First-principles data

[WC] elemental silicon: VRH Poisson's ratio = 0.230, empirical Vickers hardness estimate = 8.986 GPa, longitudinal wave speed c_L in a polycrystal = 8.619 km s⁻¹, S-wave velocity of the polycrystalline material = 5.106 km s⁻¹, elastic-constant Debye temperature T_D = 615.9 K; vs observed: Poisson's ratio = 0.27 (diamond, single crystal, 300 K), microindentation hardness = 1150 kgf/mm², longitudinal speed of sound = 8.95 km/s (298 K, isotropic average from elastic moduli), transverse speed of sound = 5.344 km/s (cubic, 0 K), Debye temperature = 645 K (single crystal, 280 K)
[r2SCAN meta-GGA] fluorite-type SrCl2 (space group Fm-3m): VRH Poisson's ratio = 0.325, longitudinal wave speed c_L in a polycrystal = 4.353 km s⁻¹, S-wave velocity of the polycrystalline material = 2.219 km s⁻¹, elastic-constant Debye temperature T_D = 242.4 K; vs observed: Poisson's ratio = 0.292, longitudinal speed of sound = 4.307 km/s (fluorite, 300 K, Hill average from single-crystal constants, resonance), transverse speed of sound = 2.178 km/s (fluorite, 300 K, Hill average from single-crystal constants, resonance), Debye temperature = 224 K (fluorite, calorimetric, from low-temperature specific heat)
[DFT (PBE)] B1 lead monotelluride: VRH Poisson's ratio = 0.242, longitudinal wave speed c_L in a polycrystal = 3.002 km s⁻¹, S-wave velocity of the polycrystalline material = 1.751 km s⁻¹, elastic-constant Debye temperature T_D = 176.0 K; vs observed: Poisson's ratio = 0.27 (cubic, polycrystal, 293 K), longitudinal speed of sound = 2910 m/s, or 2.91 km/s (300 K, ultrasonic pulse-echo), transverse speed of sound = 1.559 km/s, Debye temperature = 135.2 K (rocksalt, powder X-ray diffraction)
[DFT-LDA] cubic perovskite cesium trifluorozincate: VRH Poisson's ratio = 0.303, longitudinal wave speed c_L in a polycrystal = 4.977 km s⁻¹, S-wave velocity of the polycrystalline material = 2.645 km s⁻¹, elastic-constant Debye temperature T_D = 364.0 K
[DFT (PBEsol)] cubic perovskite lead hafnium oxide: VRH Poisson's ratio = 0.281, longitudinal wave speed c_L in a polycrystal = 5.417 km s⁻¹, S-wave velocity of the polycrystalline material = 2.988 km s⁻¹, elastic-constant Debye temperature T_D = 412.7 K
[DFT (PBE)] cubic caesium hexafluorogermanate (space group #225): VRH Poisson's ratio = 0.326, longitudinal wave speed c_L in a polycrystal = 2.434 km s⁻¹, S-wave velocity of the polycrystalline material = 1.237 km s⁻¹, elastic-constant Debye temperature T_D = 148.5 K
[DFT (PBE)] cubic Li3NbS4 (space group #215): VRH Poisson's ratio = 0.258, longitudinal wave speed c_L in a polycrystal = 3.509 km s⁻¹, S-wave velocity of the polycrystalline material = 2.003 km s⁻¹, elastic-constant Debye temperature T_D = 218.8 K
[DFT (PBEsol)] L12-ordered Fe3Pt (remark: doubtful): VRH Poisson's ratio = 0.372
[DFT-LDA] zinc-blende GaP (space group F-43m): VRH Poisson's ratio = 0.241, empirical Vickers hardness estimate = 8.515 GPa, longitudinal wave speed c_L in a polycrystal = 6.239 km s⁻¹, S-wave velocity of the polycrystalline material = 3.647 km s⁻¹, elastic-constant Debye temperature T_D = 445.7 K; vs observed: Poisson's ratio = 0.307 (zincblende), Vickers hardness = 940 kgf/mm² (sphalerite, 50 g load, square pyramid), longitudinal speed of sound = 6.32 km/s (298 K), transverse speed of sound = 3.75 km/s, Debye temperature = 460 K (zincblende, 0 K)
[r2SCAN meta-GGA] cubic Mg3GaN (space group #221): VRH Poisson's ratio = 0.209, longitudinal wave speed c_L in a polycrystal = 6.972 km s⁻¹, S-wave velocity of the polycrystalline material = 4.229 km s⁻¹, elastic-constant Debye temperature T_D = 559.7 K
[DFT (PBE)] La3InB (space group Pm-3m): VRH Poisson's ratio = 0.281, longitudinal wave speed c_L in a polycrystal = 3.578 km s⁻¹, S-wave velocity of the polycrystalline material = 1.976 km s⁻¹, elastic-constant Debye temperature T_D = 210.1 K
[DFT (PBE)] trigonal Cu2InScO4 (space group #164): VRH Poisson's ratio = 0.355, longitudinal wave speed c_L in a polycrystal = 5.851 km s⁻¹, S-wave velocity of the polycrystalline material = 2.772 km s⁻¹, elastic-constant Debye temperature T_D = 388.3 K
[DFT (PBE)] zinc-blende MgSe (space group F-43m): VRH Poisson's ratio = 0.340, longitudinal wave speed c_L in a polycrystal = 4.581 km s⁻¹, S-wave velocity of the polycrystalline material = 2.257 km s⁻¹, elastic-constant Debye temperature T_D = 251.7 K
[DFT (PBEsol)] Ba2ZrHfO6 (space group Fm-3m): VRH Poisson's ratio = 0.244, longitudinal wave speed c_L in a polycrystal = 6.474 km s⁻¹, S-wave velocity of the polycrystalline material = 3.769 km s⁻¹, elastic-constant Debye temperature T_D = 510.2 K
[rVV10] B2 AuLi: VRH Poisson's ratio = 0.395
[r2SCAN+D4] zinc-blende aluminum monophosphide, using the GaP cell parameters: VRH Poisson's ratio = 0.276, longitudinal wave speed c_L in a polycrystal = 8.362 km s⁻¹, S-wave velocity of the polycrystalline material = 4.653 km s⁻¹, elastic-constant Debye temperature T_D = 568.5 K; vs observed: unstrained AlP (F-43m): Debye temperature = 687 K (300 K)
[DFT-LDA] cubic K4SnS4 (space group #215): VRH Poisson's ratio = 0.329, longitudinal wave speed c_L in a polycrystal = 3.923 km s⁻¹, S-wave velocity of the polycrystalline material = 1.978 km s⁻¹, elastic-constant Debye temperature T_D = 217.4 K
[DFT (PBEsol)] cubic MgCdAl4O8 (space group #216): VRH Poisson's ratio = 0.313, longitudinal wave speed c_L in a polycrystal = 8.238 km s⁻¹, S-wave velocity of the polycrystalline material = 4.297 km s⁻¹, elastic-constant Debye temperature T_D = 662.9 K
[DFT (PBEsol)] body-centered cubic strontium: VRH Poisson's ratio = 0.262; vs observed: Sr (Fm-3m): Poisson's ratio = 0.284
[PBE+rVV10L] zinc-blende GaN (space group F-43m): VRH Poisson's ratio = 0.255, empirical Vickers hardness estimate = 15.52 GPa, longitudinal wave speed c_L in a polycrystal = 7.242 km s⁻¹, S-wave velocity of the polycrystalline material = 4.151 km s⁻¹, elastic-constant Debye temperature T_D = 605.5 K; vs observed: Knoop hardness = 1830 kgf/mm², or 17.95 GPa (zincblende); GaN (P63mc): Poisson's ratio = 0.183 (298 K), longitudinal speed of sound = 7.8 km/s (from the single-crystal elastic constants), transverse speed of sound = 4.44 km/s (from the single-crystal elastic constants); GaN (wurtzite, P63mc): Debye temperature = 600 K
[DFT (PBEsol)] germanium: VRH Poisson's ratio = 0.212, empirical Vickers hardness estimate = 7.248 GPa, longitudinal wave speed c_L in a polycrystal = 4.985 km s⁻¹, S-wave velocity of the polycrystalline material = 3.015 km s⁻¹, elastic-constant Debye temperature T_D = 349.7 K; vs observed: Poisson's ratio = 0.28, microindentation hardness = 7.8 GPa, longitudinal speed of sound = 5.295 km/s (cubic, 0 K), transverse speed of sound = 3.1 km/s (293 K), Debye temperature = 375 K (0 K, from elastic constants)
[DFT (PBEsol)] cubic Sc3SnC (space group #221): VRH Poisson's ratio = 0.184, longitudinal wave speed c_L in a polycrystal = 6.798 km s⁻¹, S-wave velocity of the polycrystalline material = 4.231 km s⁻¹, elastic-constant Debye temperature T_D = 529.4 K
[DFT-LDA] cubic SnSrTi2O6 (space group #225): VRH Poisson's ratio = 0.270, longitudinal wave speed c_L in a polycrystal = 7.835 km s⁻¹, S-wave velocity of the polycrystalline material = 4.400 km s⁻¹, elastic-constant Debye temperature T_D = 644.8 K
[DFT (PBEsol)] rock-salt zinc monoxide (remark: doubtful): VRH Poisson's ratio = 0.335, longitudinal wave speed c_L in a polycrystal = 6.354 km s⁻¹; vs observed: ZnO (P63mc): longitudinal speed of sound = 6.4 km/s (300 K); ZnO (zincite, P63mc): Poisson's ratio = 0.357 (polycrystal, 298 K, 99% dense, ultrasonic interferometry)
[DFT (PBEsol)] Li2MoO4 (space group Fd-3m): VRH Poisson's ratio = 0.273, longitudinal wave speed c_L in a polycrystal = 5.617 km s⁻¹, S-wave velocity of the polycrystalline material = 3.139 km s⁻¹, elastic-constant Debye temperature T_D = 474.0 K
[DFT-LDA] cubic YZn (space group #221), using the LaZn cell parameters: VRH Poisson's ratio = 0.223, longitudinal wave speed c_L in a polycrystal = 3.764 km s⁻¹, S-wave velocity of the polycrystalline material = 2.248 km s⁻¹, elastic-constant Debye temperature T_D = 256.4 K; vs observed: YZn (Pm-3m): Debye temperature = 307 K (from the elastic constants, on a single crystal)
[DFT (PBE)] cubic Hf3SiO8 (space group #215), using the Hf3TiO8 cell parameters: VRH Poisson's ratio = 0.336, longitudinal wave speed c_L in a polycrystal = 5.920 km s⁻¹, S-wave velocity of the polycrystalline material = 2.946 km s⁻¹, elastic-constant Debye temperature T_D = 444.4 K
[DFT-LDA] cubic perovskite rubidium calcium trichloride: VRH Poisson's ratio = 0.297, longitudinal wave speed c_L in a polycrystal = 4.420 km s⁻¹, S-wave velocity of the polycrystalline material = 2.376 km s⁻¹, elastic-constant Debye temperature T_D = 258.8 K
[r2SCAN meta-GGA] cubic caesium manganese fluoride (space group #221), using the CsCdF3 cell parameters: VRH Poisson's ratio = 0.255, longitudinal wave speed c_L in a polycrystal = 3.993 km s⁻¹, S-wave velocity of the polycrystalline material = 2.289 km s⁻¹, elastic-constant Debye temperature T_D = 288.5 K
[DFT (PBE)] gamma-trisilicon tetranitride (space group #227): VRH Poisson's ratio = 0.170, empirical Vickers hardness estimate = 37.55 GPa, longitudinal wave speed c_L in a polycrystal = 12.58 km s⁻¹, S-wave velocity of the polycrystalline material = 7.938 km s⁻¹, elastic-constant Debye temperature T_D = 1278 K; vs observed: Poisson's ratio = 0.28 (γ, 298 K), Vickers hardness = 35 GPa (γ, spinel), longitudinal speed of sound = 12.55 km/s (cubic spinel (gamma), ceramic, Brillouin scattering), transverse speed of sound = 7.84 km/s (cubic spinel (gamma), ceramic, Brillouin scattering); Si3N4 (phase not stated): Debye temperature = 1150 K
[r2SCAN meta-GGA] cubic rubidium hydride (space group #225), using the CsH cell parameters: VRH Poisson's ratio = 0.107, longitudinal wave speed c_L in a polycrystal = 2.490 km s⁻¹, S-wave velocity of the polycrystalline material = 1.652 km s⁻¹, elastic-constant Debye temperature T_D = 168.5 K
[DFT (PBE)] cubic Mo3TlN (space group #221): VRH Poisson's ratio = 0.279, longitudinal wave speed c_L in a polycrystal = 5.837 km s⁻¹, S-wave velocity of the polycrystalline material = 3.231 km s⁻¹, elastic-constant Debye temperature T_D = 436.4 K